* Cr₂V₈O₁₅F₅ (Amm2): PBE+U net spin moment 0.6 Bohr magnetons per atom
* Ru3AuAlB7 (Pm), +2% biaxial strain in the (001) plane: PET-MAD-S 1.6 (machine-learned potential) average volume per atom 10 Å³/atom
* CdNaC₁₂ (P6/mmm): GFN1-xTB (tight binding) lowest optical-branch frequency at the BZ center (negative for an imaginary mode) 18.37 1/cm
* Th₂SbN₂ (I4/mmm), -1% (001) biaxial strain: DFT-r2SCAN lattice parameter a 4.011 Å, lattice constant c 14.01 Å, ρ 9.048 g/cm^3, mean NN distance 2.593 Å, smallest first-neighbour distance of antimony 3.668 Å, d_max from Sb to its first coordination shell 4.035 Å [measured: unstrained Th2SbN2 (I4/mmm): a = 4.049, c = 13.57 Å (X-ray diffraction); unstrained Th2SbN2 (U2N2Sb type, I4/mmm): density 9.17 g/cm³ (X-ray density)]
* Cr₂CN (P4/mmm): SevenNet-l3i5 (machine-learned potential) (remark: not the ground state; without LO-TO splitting) highest optical phonon frequency at Γ 510 1/cm
* PbAg₂GeTe₄ (Ama2), -1.6% (001) biaxial strain: AM05 average volume per atom 30 Å³/atom
* Cu₃TeS₃Cl (R3m): DFT-PBE electron band mass 0.37 m₀
* PdCo₃ (P6̄m2): PET-OMat-S (machine-learned potential) isotropic shear modulus μ (Hill approximation) 81.98 GPa, VRH-averaged elastic modulus E 213.3 GPa, single-crystal elastic constant C11 302.2 GPa, single-crystal elastic constant C12 135.6 GPa, single-crystal elastic constant C13 103.7 GPa, single-crystal elastic constant C33 318.6 GPa